Computed values

According to PBEsol, the (110) surface of SnGeSb2 (I-42d) (11.5 Å film) (remark: doubtful) has a N(E) within ~0.2 eV of EF of 0.460 states/eV per atom.

According to GLLB-SC, a 2D sheet of SnSSe (C2/m, monoclinic) (2 ML) has a theoretical energy gap of 1.8 eV. In the lab, SnSSe (alloy, P-3m1) shows a band gap of 1.59 eV (nanostructure, diffuse reflectance).

At the r²SCAN+rVV10 level, the (001) face of anti-rutile Ti2N (film thickness 7.5 Å) (remark: doubtful: it includes the strain energy of another functional's geometry) shows a specific surface energy of 3.2 J/m².

At the PBE level, the (110) face of thortveitite-type Mg2As2O7 (film thickness 5.2 Å) shows an ionization energy of 7.6 eV.

According to PBEsol, Ga2AsSb (R3m) has a N(E) within ~0.4 eV of EF of 0.050 states/eV per atom.

According to PBE+D3(BJ), P substituting for Se (site 2 of 3) in Tl2Ga2SSe3 (P3m1) (8.33% P) (remark: doubtful: the moment doesn't fit the electron count, so bands are partly filled on this k-mesh) has a net μ_spin per cell of 0.555 μ_B and a largest atomic spin magnetic moment of 0.048 μ_B.

At the PBE level, AuAg3 (P63/mmc, hexagonal) shows an average volume per atom of 18 Å^3/atom.

According to PBEsol+D3(BJ), AuAg (P-6m2) has a N(E) within ~0.2 eV of EF of 0.296 states/eV per atom and an average vF of 12.66 10⁵ m/s.

According to r²SCAN, the (010) face of Al3Ga3As4Sb2 (Cm, monoclinic) (film thickness 18.8 Å) has a theoretical energy gap of 0.9 eV.

According to LDA, a vanadium-on-Ta substitution in TaSe2 (P63/mmc, hexagonal) (1 out of 8) (remark: doubtful) has a ΔE_sub of 0.4 eV.

According to LDA, the (110) face of ordered Ge0.5Si0.5O2 (C2221, orthorhombic) (film thickness 5.1 Å) has a conduction band minimum below the vacuum level of 4.2 eV.

According to PBE+D3(BJ), Pt4S2SbSe5 (Pm, monoclinic) (intermediate defect pair) has a minimum Sb–Sb separation of 3.732 Å.

According to r²SCAN, Pb3SSeTe (P3m1, trigonal) (remark: doubtful) has a harmonic average of the effective mass of holes over crystal directions of 0.149 m0.

According to LDA, In substituting for W (next to 6 Se) in WSeTe (P-6m2) (1 in 8) (remark: doubtful: it includes the strain energy of another functional's geometry) has a ΔE_sub of 3.4 eV.

According to r²SCAN, the (010) face of BaPI (Cc, monoclinic) (film thickness 12.7 Å) (remark: doubtful: the cells may differ in a second way, such as a distortion that only some of them made, so their differences needn't come from the stated change) has an ionization energy of 4.0 eV.

According to PBE, the (010) face of ScTiN2 (Pmmn, orthorhombic) (film thickness 4.4 Å) has a ⟨dNN⟩ of 2.089 Å, a film thickness (nucleus to nucleus) of 2.194 Å and a minimum nearest-neighbour distance of 2.018 Å.